Simulation summary

Q: What does DFT (PBEsol) give for antifluorite potassium sulphide?
A: The unit-cell edge length a is 7.343 Å, the density is 1.850 g/cm³, the average nearest-neighbor distance is 3.180 Å and the average bond length from K to its 4 closest atoms is 3.180 Å.
As measured, it has a = 7.39 Å (fluorite, X-ray diffraction) and a density of 1.74 g/cm³.

Task: estimate the DFT (PBEsol) result for Al1 N1 Ti2 in P6$_{3}$/mmc (-2% isotropic strain within the (0001) plane).
Answer: unit-cell edge length a 2.906 Å, c-axis length 13.70 Å, density 4.535 g/cm³, average nearest-neighbor distance 2.236 Å, shortest N–X distance (X in the first shell) 2.046 Å and longest N–X distance (X = first-shell neighbor) 2.046 Å
As measured, unstrained Al1 N1 Ti2 (H phase, P63/mmc) has a density of 4.29 g/cm³ (from X-ray lattice parameters). As measured, unstrained Al1 N1 Ti2 (P63/mmc) has a = 2.987 Å (powder, X-ray diffraction).

Q: What does DFT (PBEsol) give for Os in P63/mmc (+1.6% biaxial strain in the (0001) plane)?
A: The unit-cell edge length a is 2.772 Å, the c-axis length is 4.273 Å, the density is 22.23 g/cm³, the average nearest-neighbor distance is 2.669 Å, the shortest Os–X distance (X in the first shell) is 2.669 Å and the longest Os–X distance (X = first-shell neighbor) is 2.772 Å.
Experimentally, unstrained Os (hexagonal, P63/mmc) has a = 2.736, c = 4.319 Å (291 K) and a density of 22.57 g/cm³ (298 K).

Task: estimate the r2SCAN meta-GGA result for diyttrium carbide electride.
Answer: unit-cell edge length a 3.618 Å, c-axis length 18.39 Å, density 4.536 g/cm³ and average nearest-neighbor distance 2.486 Å
As measured, it has a = 3.617, c = 17.96 Å (anti-CdCl2 type).

Q: What does DFT (PBEsol) give for HfMoSi4 in P4/mmm?
A: The unit-cell edge length a is 3.210 Å, the c-axis length is 8.408 Å, the density is 7.414 g/cm³ and the average nearest-neighbor distance is 2.627 Å.

Q: What does DFT (PBEsol) give for S1 Te1 Zn2 in P3m1 (external pressure of 2 GPa)?
A: The unit-cell edge length a is 3.994 Å, the c-axis length is 6.587 Å, the density is 5.301 g/cm³, the average nearest-neighbor distance is 2.379 Å, the shortest S–X distance (X in the first shell) is 2.293 Å and the longest S–X distance (X = first-shell neighbor) is 2.391 Å.

Q: What does DFT (PBEsol) give for antiperovskite MgCNi$_{3}$ (external pressure of 12 GPa)?
A: The unit-cell edge length a is 3.703 Å, the density is 6.944 g/cm³, the average nearest-neighbor distance is 2.005 Å, the shortest Mg–X distance (X in the first shell) is 2.619 Å, the longest Mg–X distance (X = first-shell neighbor) is 2.619 Å and the volume change is -5.361 %.
In the lab, MgCNi3 (cubic antiperovskite, Pm-3m) at ambient pressure shows a = 3.811 Å.

Q: What does r2SCAN meta-GGA give for B2 TiRu in Pm$\bar{3}$m?
A: The unit-cell edge length a is 3.070 Å, the density is 8.546 g/cm³, the average nearest-neighbor distance is 2.659 Å and the average bond length from Ti to its 8 closest atoms is 2.659 Å.
In the lab, it shows a = 3.07 Å (B2).

Task: estimate the DFT (PBEsol) result for AlB2-type scandium diboride in P6/mmm.
Answer: unit-cell edge length a 3.127 Å, c-axis length 3.483 Å, density 3.749 g/cm³, average nearest-neighbor distance 2.039 Å, shortest Sc–X distance (X in the first shell) 2.508 Å and longest Sc–X distance (X = first-shell neighbor) 2.508 Å
Measurements on ScB2 (P6/mmm) find a = 3.146, c = 3.518 Å (hexagonal) and a density of 3.665 g/cm³ (AlB2 type, calculated from lattice constants, X-ray).

Task: estimate the DFT (PBEsol) result for B1 yttrium monoselenide.
Answer: unit-cell edge length a 5.689 Å, density 6.055 g/cm³, average nearest-neighbor distance 2.845 Å, shortest Se–X distance (X in the first shell) 2.845 Å and longest Se–X distance (X = first-shell neighbor) 2.845 Å
Experimentally, YSe (Fm-3m) has a = 5.701 Å (powder X-ray diffraction).

Task: estimate the DFT (PBEsol) result for fluorite-type SrCl2 in Fm-3m.
Answer: unit-cell edge length a 6.916 Å, density 3.182 g/cm³, average nearest-neighbor distance 2.995 Å and average bond length from Cl to its 4 closest atoms 2.995 Å
In the lab, it shows a = 6.98 Å (C1 (fluorite or antifluorite type)) and a density of 3.09 g/cm³.

Q: What does DFT (PBEsol) give for Pt1 Ru1 Si2 Zr1 in I$\bar{4}$m2?
A: The unit-cell edge length a is 3.936 Å, the c-axis length is 9.915 Å, the density is 9.590 g/cm³ and the average nearest-neighbor distance is 2.471 Å.

Q: What does DFT (PBEsol) give for Ca2 I1 P1 in R$\bar{3}$m (-1.6% isotropic strain within the (11$\bar{2}$0) plane)?
A: The unit-cell edge length a is 4.207 Å, the c-axis length is 21.64 Å, the density is 3.532 g/cm³, the average nearest-neighbor distance is 2.912 Å, the shortest Ca–X distance (X in the first shell) is 2.793 Å and the longest Ca–X distance (X = first-shell neighbor) is 2.822 Å.
When unstrained Ca2 I1 P1 (R-3m) is measured, a = 4.31 Å.

Task: estimate the DFT (PBEsol) result for Al2 Ga1 N4 Sc1 in P4mm (ε_[001] = +1%, uniaxial).
Answer: unit-cell edge length a 2.992 Å, c-axis length 8.440 Å, density 4.938 g/cm³, average nearest-neighbor distance 2.026 Å, shortest Sc–X distance (X in the first shell) 2.117 Å and longest Sc–X distance (X = first-shell neighbor) 2.253 Å

Q: What does DFT (PBEsol) give for dolomite CaMgC$_{2}$O$_{6}$ in R$\bar{3}$ (external pressure of 6 GPa)?
A: The unit-cell edge length a is 4.767 Å, the c-axis length is 15.29 Å, the density is 3.053 g/cm³, the average nearest-neighbor distance is 1.466 Å, the shortest Ca–X distance (X in the first shell) is 2.318 Å and the longest Ca–X distance (X = first-shell neighbor) is 2.318 Å.
When CaMgC2O6 (dolomite, R-3) at ambient pressure is measured, a = 4.809, c = 16.02 Å (powder XRD) and the density is 2.87 g/cm³.

Q: What does r2SCAN meta-GGA give for Ti2RuCu in P4mm?
A: The unit-cell edge length a is 3.163 Å, the c-axis length is 5.753 Å, the density is 7.511 g/cm³ and the average nearest-neighbor distance is 2.575 Å.

Task: estimate the DFT (PBEsol) result for Mo2 Nb1 Ta1 in P2/m.
Answer: unit-cell edge length a 2.795 Å, unit-cell parameter b 4.459 Å, c-axis length 5.308 Å, density 11.85 g/cm³, average nearest-neighbor distance 2.742 Å and ∠(a, c) of the conventional cell 99.45 °

Q: What does DFT (PBEsol) give for fluorite-type AuIn$_{2}$?
A: The unit-cell edge length a is 6.533 Å, the density is 10.16 g/cm³ and the average nearest-neighbor distance is 2.829 Å.
Experimentally, it has a = 6.515 Å (fluorite type) and a density of 10.3 g/cm³.

Q: What does r2SCAN meta-GGA give for B1 scandium mononitride?
A: The unit-cell edge length a is 4.498 Å, the density is 4.303 g/cm³, the average nearest-neighbor distance is 2.249 Å, the shortest N–X distance (X in the first shell) is 2.249 Å and the longest N–X distance (X = first-shell neighbor) is 2.249 Å.
In experiments on it, a = 4.502 Å (rocksalt) and the density is 4.21 g/cm³ (cubic, theoretical density).

Q: What does DFT (PBEsol) give for Al1 As2 B1 in R3m?
A: The unit-cell edge length a is 3.678 Å, the c-axis length is 18.61 Å, the density is 4.287 g/cm³, the average nearest-neighbor distance is 2.180 Å, the shortest B–X distance (X in the first shell) is 2.073 Å and the longest B–X distance (X = first-shell neighbor) is 2.220 Å.

Task: estimate the DFT (PBEsol) result for 1T-palladium ditelluride (external pressure of 1 GPa).
Answer: unit-cell edge length a 4.027 Å, c-axis length 5.035 Å, density 8.492 g/cm³, average nearest-neighbor distance 2.691 Å, shortest Pd–X distance (X in the first shell) 2.691 Å and longest Pd–X distance (X = first-shell neighbor) 2.691 Å
When PdTe2 (CdI2 type, P-3m1) at ambient pressure is measured, a = 4.036, c = 5.13 Å (polycrystal) and the density is 8.29 g/cm³ (polycrystal).

Task: estimate the DFT (PBEsol) result for bromellite (beryllia).
Answer: unit-cell edge length a 2.689 Å, c-axis length 4.366 Å, density 3.039 g/cm³, average nearest-neighbor distance 1.642 Å and minimum pair distance r$_{min}$ around Be sites 1.642 Å
In experiments on BeO (P63mc), a = 2.698, c = 4.376 Å (wurtzite) and the density is 3.03 g/cm³ (alpha, 300 K).

Q: What does DFT (PBEsol) give for hcp hafnium in P6$_{3}$/mmc (external pressure of 4 GPa)?
A: The unit-cell edge length a is 3.122 Å, the c-axis length is 4.954 Å, the density is 14.18 g/cm³, the average nearest-neighbor distance is 3.063 Å, the shortest Hf–X distance (X in the first shell) is 3.063 Å and the longest Hf–X distance (X = first-shell neighbor) is 3.122 Å.
Experimentally, Hf (hcp, P63/mmc) at ambient pressure has a = 3.195, c = 5.051 Å and a density of 13.29 g/cm³ (298 K).

Task: estimate the DFT (PBEsol) result for tantalum phosphide (TaP) in Fdd2.
Answer: unit-cell edge length a 4.684 Å, unit-cell parameter b 4.685 Å, c-axis length 11.27 Å, density 11.38 g/cm³, average nearest-neighbor distance 2.510 Å and average bond length from P to its 6 closest atoms 2.517 Å
When TaP (I41md) is measured, the density is 11.1 g/cm³ (given as specific gravity).

Q: What does DFT (PBEsol) give for wurtzite InN in P63mc (+1% uniaxial strain along [0001])?
A: The unit-cell edge length a is 3.531 Å, the c-axis length is 5.778 Å, the density is 6.857 g/cm³, the average nearest-neighbor distance is 2.161 Å, the shortest In–X distance (X in the first shell) is 2.161 Å and the longest In–X distance (X = first-shell neighbor) is 2.173 Å.
Experimentally, unstrained InN (P63mc) has a = 3.533, c = 5.692 Å. Experimentally, unstrained InN (hexagonal, P63mc) has a density of 6.88 g/cm³ (298 K).

Q: What does DFT (PBEsol) give for B1 scandium antimonide?
A: The unit-cell edge length a is 5.810 Å, the density is 5.647 g/cm³, the average nearest-neighbor distance is 2.905 Å and the average bond length from Sc to its 6 closest atoms is 2.905 Å.
In experiments on ScSb (Fm-3m), a = 5.86 Å (rock-salt).

Q: What does DFT (PBEsol) give for As1 Na1 Zn1 in P4/nmm (-2.25% isotropic strain within the (001) plane)?
A: The unit-cell edge length a is 4.031 Å, the c-axis length is 7.143 Å, the density is 4.674 g/cm³, the average nearest-neighbor distance is 2.702 Å, the shortest As–X distance (X in the first shell) is 2.550 Å and the longest As–X distance (X = first-shell neighbor) is 2.550 Å.
In the lab, unstrained As1 Na1 Zn1 (C38, P4/nmm) shows a = 4.176, c = 7.088 Å.

Task: estimate the DFT (PBEsol) result for akimotoite (magnesium metasilicate) in R$\bar{3}$ (external pressure of 9 GPa).
Answer: unit-cell edge length a 4.693 Å, c-axis length 13.34 Å, density 3.932 g/cm³, average nearest-neighbor distance 1.796 Å, shortest Mg–X distance (X in the first shell) 1.966 Å and longest Mg–X distance (X = first-shell neighbor) 2.127 Å
In experiments on MgSiO3 (akimotoite (ilmenite type), R-3), a = 4.735, c = 13.576 Å (298 K, after decompression from high-pressure run). In experiments on MgSiO3 (ilmenite, R-3) at ambient pressure, the density is 3.81 g/cm³ (from X-ray cell).

Q: What does DFT (PBEsol) give for Ba1 Hg1 in Pm$\bar{3}$m?
A: The unit-cell edge length a is 4.087 Å, the density is 8.219 g/cm³ and the average nearest-neighbor distance is 3.540 Å.
In the lab, it shows a = 4.133 Å (CsCl type).

Q: What does DFT (PBEsol) give for beta-tin in I4$_{1}$/amd (external pressure of 8 GPa)?
A: The unit-cell edge length a is 5.623 Å, the c-axis length is 3.047 Å, the density is 8.183 g/cm³, the average nearest-neighbor distance is 2.913 Å, the shortest Sn–X distance (X in the first shell) is 2.913 Å and the longest Sn–X distance (X = first-shell neighbor) is 3.047 Å.
In experiments on Sn (white tin, tetragonal, I41/amd) at ambient pressure, a = 5.832, c = 3.181 Å. In experiments on Sn (β, white, I41/amd) at ambient pressure, the density is 7298 kg/m³ (298 K).

Task: estimate the DFT (PBEsol) result for YCo3B2 in P6/mmm.
Answer: unit-cell edge length a 4.944 Å, c-axis length 2.981 Å, density 7.563 g/cm³, average nearest-neighbor distance 2.195 Å and average bond length from Y to its 20 closest atoms 2.886 Å
When it is measured, a = 5.033 Å (298 K).

Q: What does DFT (PBEsol) give for wurtzite germanium carbide (+2% isotropic strain within the (0001) plane)?
A: The unit-cell edge length a is 3.293 Å, the c-axis length is 5.288 Å, the density is 5.661 g/cm³, the average nearest-neighbor distance is 1.995 Å, the shortest C–X distance (X in the first shell) is 1.995 Å and the longest C–X distance (X = first-shell neighbor) is 2.009 Å.